First-principles data

Compound  Space group  Case  Theory  Result  expt.
1T-platinum disulfide  P$\bar{3}$m1  r2SCAN+rVV10 optimized structure  CAM-B3LYP  calculated minimum direct energy gap 4.19 eV  -
RbBi2  Fd-3m  -  HSE06 hybrid DFT  Debye temperature θ$_D$ 114 K  Debye temperature = 127 K (single crystal, calorimetric, low-temperature specific heat)
Eu$_3$Fe$_5$O$_{12}$ garnet  -  -  revPBE+D3  compression modulus 130 GPa  bulk modulus = 155 GPa (garnet, single crystal, 298 K, from single-crystal stiffnesses)
PdPb$_2$  I4/mcm  -  rev-vdW-DF2  lattice constant a 6.959 Å; unit-cell edge length c 5.886 Å  a = 6.849, c = 5.833 Å (CuAl2 type, X-ray diffraction)